{"compound": "ZrGeO4", "space_group": "I41/a", "method": "r2SCAN+rVV10", "volume [Å³/atom]": 10, "lab value": "volume 10.41 Å³/atom (diffraction)"}
{"compound": "hexagonal CaNi₂Ge", "space_group": "P6₃/mmc", "method": "DFT-r2SCAN", "density [g/cm³]": 5.49, "energy above competing phases [meV/atom]": 1, "cohesive energy [eV/atom]": 4.27, "states at Fermi level [per eV per atom]": 0.54}
{"compound": "tetragonal MnO₂", "space_group": "I4/m", "system": "(110)-oriented surface", "method": "the study of adsorption in HSE06+D4 (starting from r2SCAN's structures)", "adsorption energy of OH by HSE06+D4 [eV]": 1.69}
{"compound": "trigonal Mg(IO₃)₂", "space_group": "P3", "system": "scheme: MBD-FI, parts: layers", "method": "HSE06+TS (on r2SCAN+rVV10's structures)", "exfoliation energy in HSE06+TS [meV/Å²]": 62.1}